Simulation summary

Formula; Space group; Method; Effective isotropic shear modulus μ [GPa]; E_iso [GPa]; Aggregate Poisson's ratio; Single-crystal elastic constant C11 [GPa]; Single-crystal elastic constant C12 [GPa]; Single-crystal elastic constant C13 [GPa]; measured
cubic BaF2; Fm-3m; vdW-DF2; 23.0; 60.4; 0.315; 85.6; 38.8; 38.8; shear modulus = 25.16 GPa (fluorite, single crystal, 295 K, Hill average of single-crystal constants, ultrasonic pulse), Young's modulus = 66.8 GPa (298 K, Hill average of single-crystal elastic constants), Poisson's ratio = 0.307 (298 K, Hill average of single-crystal elastic constants), C11 = 89.1 GPa (300 K), C12 = 40.02 GPa (fluorite, single crystal, 300 K, ultrasonic)
ferroelectric sodium nitrite; -; r2SCAN+rVV10; 13.2; 34.9; 0.326; 41.3; 29.0; 11.6; -
CaSnO3; Pnma; rVV10; 76.0; 194; 0.275; 267; 89.5; 104; shear modulus = 88 GPa (powder, ultrasonic interferometry)
half-Heusler hafnium nickel stannide; #216; optB86b-vdW; 80.7; 202; 0.252; 254; 76.4; 76.4; shear modulus = 65.9 GPa (half-Heusler, isotropic polycrystal, printed as c44, RUS), Young's modulus = 161.1 GPa (half-Heusler, polycrystal, RUS), Poisson's ratio = 0.223 (half-Heusler, polycrystal, hot-pressed)
CuAu-type NbIr; -; BLYP; 89.4; 238; 0.328; 375; 134; 168; Young's modulus = 268 GPa (L1_0)
cubic EuTiO3 (europium(II) titanate); #221; r2SCAN+rVV10; 117; 294; 0.256; 378; 113; 113; Young's modulus = 280 GPa (from the resonant ultrasound elastic moduli of Li et al.), C11 = 307.2 GPa (cubic perovskite, single crystal, 288 K, resonant ultrasound spectroscopy), C12 = 107.1 GPa (at 288 K, by resonant ultrasound spectroscopy, on a single crystal)
perovskite sodium trifluoromanganate; -; DFT-LDA; 27.6; 73.8; 0.338; 136; 54.3; 65.9; -
eta-carbide-type Ti4Ni2O; -; RPBE; 70.1; 183; 0.308; 256; 110; 110; Ti4Ni2O (phase not stated): Young's modulus = 261.9 GPa (reaction phase in brazed joint, nanoindentation)